DFT results

Compound & Symmetry & Method & Result & experiment \\
\hline
Ruddlesden-Popper Sr2TiO4 & I4/mmm & r2SCAN & lattice constant a 3.889 angstrom; cell length c 12.586 angstrom & a = 3.885, c = 12.59 Å (powder diffraction) \\
Nb$_2$CAs MAX phase & P6$_3$/mmc, #194 & LAK & lattice constant a 3.366 angstrom; cell length c 12.003 angstrom & a = 3.31, c = 11.9 Å (MAX phase) \\
potassium osmium oxide KOs$_2$O$_6$ & Fd$\bar{3}$m, #227 & optB88-vdW & lattice constant a 10.161 angstrom & a = 10.101 Å (cubic beta-pyrochlore, X-ray diffraction) \\
marcasite-type OsSb$_2$ & - & PBEsol & lattice constant a 5.956 angstrom & a = 5.941, b = 6.687, c = 3.211 Å (diffraction, on the paper's own axes) \\
zincochromite (ZnCr$_2$O$_4$) & - & r2SCAN0 & lattice constant a 8.286 angstrom & a = 8.32 Å (spinel) \\
hexagonal NbSi$_2$ & - & r2SCAN & lattice constant a 4.793 angstrom; cell length c 6.577 angstrom & a = 4.797 Å (hexagonal) \\
barium bismuth iron sulfide Ba$_2$BiFeS$_5$ & Pnma, #62 & HSE06+D3 & lattice constant a 11.950 angstrom; b-axis lattice constant 8.839 angstrom; cell length c 8.633 angstrom & a = 12.096, b = 8.893, c = 8.824 Å (orthorhombic Pnma, powder, 300 K, synchrotron XRPD Rietveld, on the paper's own axes) \\
rock-salt RbF & Fm-3m & PBE & lattice constant a 5.744 angstrom & a = 5.64 Å (298 K) \\
SrGeO3 & Pm-3m & AM05 & lattice constant a 3.806 angstrom & - \\
strontium boride SrB$_6$ & Pm$\bar{3}$m, #221 & B3LYP & lattice constant a 4.199 angstrom & a = 4.2 Å (CaB6 type (D21)) \\
CsCl-type YCu & - & vdW-DF2 & lattice constant a 3.552 angstrom & a = 3.477 Å (300 K) \\
B2 ScPt & - & vdW-DF3-opt2 & lattice constant a 3.275 angstrom & a = 3.268 Å (CsCl type) \\
LaPt & Cmcm & r2SCAN0 & lattice constant a 3.980 angstrom; b-axis lattice constant 11.113 angstrom; cell length c 4.583 angstrom & a = 3.974, b = 11.037, c = 4.558 Å (on the paper's own axes) \\
Heusler Ni$_2$VGa & - & HSEsol & lattice constant a 5.704 angstrom & a = 5.806 Å (diffraction) \\
CaZn2N2 & P-3m1 & LAK & lattice constant a 3.483 angstrom; cell length c 6.020 angstrom & a = 3.464, c = 6.01 Å (powder X-ray diffraction) \\
cubic perovskite BaIrO$_3$ & - & revTPSS & lattice constant a 4.023 angstrom & a = 4.101 Å (diffraction) \\